orthorhombic ordered Ba₀.₅Sr₀.₂₅Ca₀.₂₅ in Imm2 by r²SCAN -> density of electronic states g(E) within roughly 0.4 eV on either side of the Fermi level 1.385 states/eV per atom
HgPb2ZnTe4 in C2/m by r²SCAN -> softest optical mode frequency at q = 0 (negative if unstable) -43.29 cm^-1
HfSiCSn in P3m1 by HSE (remark: without LO-TO splitting) -> highest Γ-point phonon frequency 878 cm^-1
orthorhombic BGaAl₃As₅ in Imm2 by GGA-PBEsol -> atomic volume 20.8 Å3/atom
hexagonal Cu₃N in P6₃22 by r²SCAN -> atomic volume 10.8 Å3/atom; vs observed: Cu3N (Pm-3m): volume 13.87 Å³/atom (diffraction)
BaPdCuAl in R3m by GGA-PBEsol -> formation enthalpy -0.38 eV atom⁻¹
tetragonal ordered Sn₀.₅Ge₁.₅C₃ in I4̄m2 by MACE-MPA-0 (machine-learned potential) -> atomic volume 11.5 Å3/atom
orthorhombic HgZn₂Sn₂Te₅ in Imm2 by r²SCAN (remark: without LO-TO splitting) -> highest Γ-point phonon frequency 130 cm^-1
rhombohedral AgLi₄NBr₂ in R3̄m by r²SCAN -> crystal density 3.943 g/cm^3, average distance from each atom to its closest neighbor 2.279 Å, a 3.789 Å, length of lattice vector c 31.44 Å, ⟨dNN⟩ (Ag site, 6-fold coordination) 2.879 Å
orthorhombic Ca₂PdSi in Amm2 by LDA (VWN) -> computed electronic band gap 0.00 eV
InGaAl2Sb4 in Amm2 by LDA -> formation enthalpy -0.11 eV atom⁻¹
orthorhombic YHSe₂ in Pmn2₁ by r2SCAN+D3(BJ) -> formation enthalpy -1.38 eV atom⁻¹
trigonal ordered CdS₀.₂₅Te₀.₇₅ in P3m1 by r2SCAN0 -> computed direct gap Eg,dir 2.000 eV
trigonal HgAlSI in P3m1 by SOGGA -> maximum phonon frequency at Γ (simulation cell) 447.2 cm^-1
HfTeS4 in C2/m by HSE06+D3(BJ) -> atomic volume 22.2 Å3/atom
orthorhombic FeNiSi₈ in Cmmm by SevenNet-0 (machine-learned potential) -> shear modulus (VRH average) 20.01 GPa, Hill-averaged Young's modulus 56.03 GPa, polycrystalline Poisson's ratio ν (Hill average) 0.400, vL (polycrystal) 5.532 km s⁻¹, polycrystalline shear wave velocity 2.260 km s⁻¹, Debye temperature from elastic constants 313.2 K
monoclinic YSeO₃F in P2₁/m, +0.75% uniaxial strain along [100] by HSE -> computed direct gap Eg,dir 5.609 eV
orthorhombic MnCo₄Al₂In in Pmmm by AM05 -> net magnetic moment μ 0.56 Bohr magnetons per atom
monoclinic RhCu₂ in C2/m by PET-OMat-S (machine-learned potential) -> atomic volume 12.7 Å3/atom
Cd2Al2O5 in R3m by HSE -> computed direct gap Eg,dir 2.055 eV, hole conductivity effective mass (directional harmonic mean) 2.501 m_e
LiTlGeF6 in P312 by GGA-PBEsol -> elastic tensor component C13 20.45 GPa, elastic tensor component C33 48.31 GPa, elastic tensor component C44 12.82 GPa, polycrystalline Poisson's ratio ν (Hill average) 0.320, vL (polycrystal) 3.155 km s⁻¹, polycrystalline shear wave velocity 1.625 km s⁻¹
rhombohedral Pb₄SSeTe₂ in R3m by AM05 -> effective mass of electrons 0.72 m_e
A7 Sb, +0.5% biaxial strain in the (11-20) plane by HSE (remark: doubtful: the k-mesh, or the interpolation on it, may be too coarse) -> density of electronic states g(E) within roughly 0.2 eV on either side of the Fermi level 0.048 states/eV per atom
orthorhombic Ca₃SnF₂ in Cmcm by r²SCAN (remark: doubtful) -> hole conductivity effective mass (directional harmonic mean) 0.558 m_e
calcite-type CdCO₃, at 6 GPa by HSE06+BSE -> binding energy of the lowest zero-momentum exciton 1.025 eV, n at 589 nm including e–h interaction 1.913; vs observed: CdCO3 (R-3c) at ambient pressure: refractive index 1.83 (at 589 nm, in the basal plane, tabulated mineral optical data)
trigonal NaLiBe₂As₂ in P3̄m1 by optB86b-vdW -> formation enthalpy -0.45 eV atom⁻¹
TaTi3C2N2 in P3m1 by rev-vdW-DF2 -> density of electronic states g(E) within roughly 0.2 eV on either side of the Fermi level 0.362 states/eV per atom
rhombohedral AuGaS₂ in R3̄m by HSE -> computed direct gap Eg,dir 2.466 eV
monoclinic NiBi₂ in C2/m, at 1.5 GPa by HSEsol -> computed electronic band gap 0.00 eV
rhombohedral ordered CdS₀.₇₅Se₀.₂₅ in R3m by GGA-PBEsol (remark: doubtful) -> c-axis lattice thermal conductivity at room temperature 7.156 W/mK
tetragonal Al₄PAs₂Sb in I4̄2m by LDA (remark: doubtful: it includes the strain energy of another functional's geometry) -> formation enthalpy -0.40 eV atom⁻¹
rhombohedral Mg₂Cd₂HgTe₅ in R3m by GGA-PBEsol -> atomic volume 33.9 Å3/atom